Calculated properties

SevenNet-0 (machine-learned potential) predicts that CSnO4 [C2, #5] (remark: without LO-TO splitting) has a highest-frequency Γ mode without LO–TO splitting of 1196 cm^-1.
DFT-LDA gives Sb2STe2 [R3m, #160] (remark: without LO-TO splitting) a highest-frequency Γ mode without LO–TO splitting of 208 cm^-1.
MACE-MPA-0 (machine-learned potential) gives Mg4PdO6 [R-3c, #167] (remark: without LO-TO splitting) a highest-frequency Γ mode without LO–TO splitting of 640 cm^-1.
SevenNet-0 (machine-learned potential) predicts that Cd2HgZnS4 [P3m1, #156] (remark: without LO-TO splitting) has a highest-frequency Γ mode without LO–TO splitting of 290 cm^-1.
GGA-PBEsol gives rhombohedral BiAlO3 (at 2.5 gigapascals) (remark: without LO-TO splitting) a highest-frequency Γ mode without LO–TO splitting of 733 cm^-1.
vdW-DF-C09 gives Ga2AlP3 [Imm2] (remark: without LO-TO splitting) a highest-frequency Γ mode without LO–TO splitting of 436 cm^-1.
PET-OMat-S+D3(BJ) (machine-learned potential) gives Cs3La3Si2Br4 [Cc] (remark: without LO-TO splitting) a highest-frequency Γ mode without LO–TO splitting of 296 cm^-1.
GGA-PBEsol predicts that HfAlC2 [P4/mmm, #123] (remark: without LO-TO splitting) has a highest-frequency Γ mode without LO–TO splitting of 657 cm^-1.
GGA-PBEsol gives Ba2CaMoO6 [Fm-3m] (remark: without LO-TO splitting) a highest-frequency Γ mode without LO–TO splitting of 806 cm^-1. As measured, it has a highest zone-centre phonon of 802 cm⁻¹ (powder, Raman).
PET-OMat-S (machine-learned potential) gives LiRhAl2 [Fm-3m] (remark: without LO-TO splitting) a highest-frequency Γ mode without LO–TO splitting of 437 cm^-1.
DFT-LDA gives LiAg2 [P2/m, #10] (+0.5% [010] uniaxial strain) (remark: without LO-TO splitting) a highest-frequency Γ mode without LO–TO splitting of 382 cm^-1.
GFN1-xTB (tight binding) predicts that wurtzite AlAs (same cell size and shape as GaAs) (remark: without LO-TO splitting) has a highest-frequency Γ mode without LO–TO splitting of 294 cm^-1. Measurements on unstrained AlAs (zinc blende, F-43m) find a highest zone-centre phonon of 363 cm⁻¹ (Raman).
SevenNet-0 (machine-learned potential) gives Cs2CuAsI6 [Fm-3m] (remark: without LO-TO splitting) a highest-frequency Γ mode without LO–TO splitting of 119 cm^-1.
GGA-PBE gives ordered Si0.5Ge0.5 [P3m1, #156] (-1.5% strain along [1-100], no Poisson relaxation) (remark: without LO-TO splitting) a highest-frequency Γ mode without LO–TO splitting of 467 cm^-1. Experiment gives Si0.5Ge0.5 (diamond-type random alloy, Fd-3m) a highest zone-centre phonon of 490 cm⁻¹ (film, 300 K, Raman scattering).
PET-OMAD-S+D3(BJ) (machine-learned potential) gives rutile MgF2 [P4_2/mnm, #136] (biaxially strained by -1.2% in the (001) plane) (remark: without LO-TO splitting) a highest-frequency Γ mode without LO–TO splitting of 529 cm^-1. When unstrained MgF2 (rutile, P42/mnm) is measured, the highest zone-centre phonon is 511.2 cm⁻¹ (single crystal, 300 K, Raman spectroscopy).
GGA-PBEsol gives rock-salt HfN (biaxially strained by -1.5% in the (001) plane) (remark: without LO-TO splitting) a highest-frequency Γ mode without LO–TO splitting of 556 cm^-1.
DFT-LDA predicts that ordered In0.5Ga0.5Sb [P3m1, #156] (remark: without LO-TO splitting) has a highest-frequency Γ mode without LO–TO splitting of 216 cm^-1.
GGA-PBEsol predicts that ordered Hf0.75Zr0.25O2 [Amm2, #38] (+2% [001] uniaxial strain) (remark: without LO-TO splitting) has a highest-frequency Γ mode without LO–TO splitting of 687 cm^-1.
GGA-PBEsol gives a free-standing 2D crystal of HfSSe (remark: without LO-TO splitting) a highest-frequency Γ mode without LO–TO splitting of 362 cm^-1.
r²SCAN gives θ-TaN [P-6m2, #187] (biaxially strained by +1% in the (0001) plane) (remark: without LO-TO splitting) a highest-frequency Γ mode without LO–TO splitting of 536 cm^-1.
GGA-PBE gives antifluorite Mg2Pb (+2% [110] uniaxial strain) (remark: without LO-TO splitting) a highest-frequency Γ mode without LO–TO splitting of 197 cm^-1.
SevenNet-0 (machine-learned potential) predicts that PbFe2SnO6 [P4/mmm, #123] (remark: without LO-TO splitting) has a highest-frequency Γ mode without LO–TO splitting of 545 cm^-1.
SevenNet-0 (machine-learned potential) predicts that InGaAlP3 [Cm, #8] (remark: without LO-TO splitting) has a highest-frequency Γ mode without LO–TO splitting of 386 cm^-1.
GGA-PBE predicts that KNbS3 [R3m, #160] (remark: without LO-TO splitting) has a highest-frequency Γ mode without LO–TO splitting of 383 cm^-1.
PBE+D3(BJ) predicts that ordered AlP0.5As0.5 [Pmn2_1, #31] (remark: without LO-TO splitting) has a highest-frequency Γ mode without LO–TO splitting of 436 cm^-1.
GGA-PBE gives gray tin (Sn) (remark: without LO-TO splitting) a highest-frequency Γ mode without LO–TO splitting of 173 cm^-1. In the lab, Sn (alpha (diamond cubic), Fd-3m) shows a highest zone-centre phonon of 196.7 cm⁻¹ (film, 300 K, Raman mapping).
GGA-PBEsol predicts that KTaO3 [Pm-3m, #221] (biaxially strained by +0.8% in the (001) plane) (remark: without LO-TO splitting) has a highest-frequency Γ mode without LO–TO splitting of 534 cm^-1. Experimentally, unstrained KTaO3 (Pm-3m) has a highest zone-centre phonon of 546 cm⁻¹ (single crystal, 300 K, hyper-Raman scattering).
GGA-PBEsol predicts that Cs2GeCl6 [Fm-3m, #225] (under biaxial strain of -2.25% in the (001) plane, other dimensions fixed) (remark: without LO-TO splitting) has a highest-frequency Γ mode without LO–TO splitting of 297 cm^-1.
MACE-MPA-0 (machine-learned potential) predicts that cinnabar-type HgTe (remark: without LO-TO splitting) has a highest-frequency Γ mode without LO–TO splitting of 166 cm^-1. As measured, HgTe (zinc blende, F-43m) has a highest zone-centre phonon of 116 cm⁻¹ (film, 1.5 K, resonant Raman scattering).
PET-OMAD-S (machine-learned potential) predicts that NaCuPdH4 [I-4m2, #119] (remark: without LO-TO splitting) has a highest-frequency Γ mode without LO–TO splitting of 1771 cm^-1.
PET-MAD-S 1.6 (machine-learned potential) gives PbCd2Se3 [P-3m1, #164] (remark: without LO-TO splitting) a highest-frequency Γ mode without LO–TO splitting of 163 cm^-1.
SevenNet-l3i5 (machine-learned potential) gives NiCuAl4 [P4/mmm, #123] (remark: without LO-TO splitting) a highest-frequency Γ mode without LO–TO splitting of 389 cm^-1.